tetragonal ordered Si₀.₇₅Sn₀.₂₅ (space group P4̄m2), -0.8% biaxial strain in the (001) plane
functional: GW (G0W0@PBE)
calculated band gap: 0.52 eV

As₂Se₃ (arsenic selenide), ultrathin sheet
functional: PBE+D3
ionization potential: 5.34 eV

monoclinic ZnV₂O₆ (zinc metavanadate) (space group C2), +0.8% biaxial strain in the (001) plane
functional: PBE0
remark: doubtful: this method may have relaxed the cell to another structure than the given one
calculated band gap: 4.77 eV
experiment: unstrained ZnV2O6 (C2/m): band gap = 2.09 eV (powder, diffuse reflectance)

monoclinic As₆SnTi₅ (space group C2/m)
functional: SevenNet-0 (machine-learned potential)
bulk modulus: 101 GPa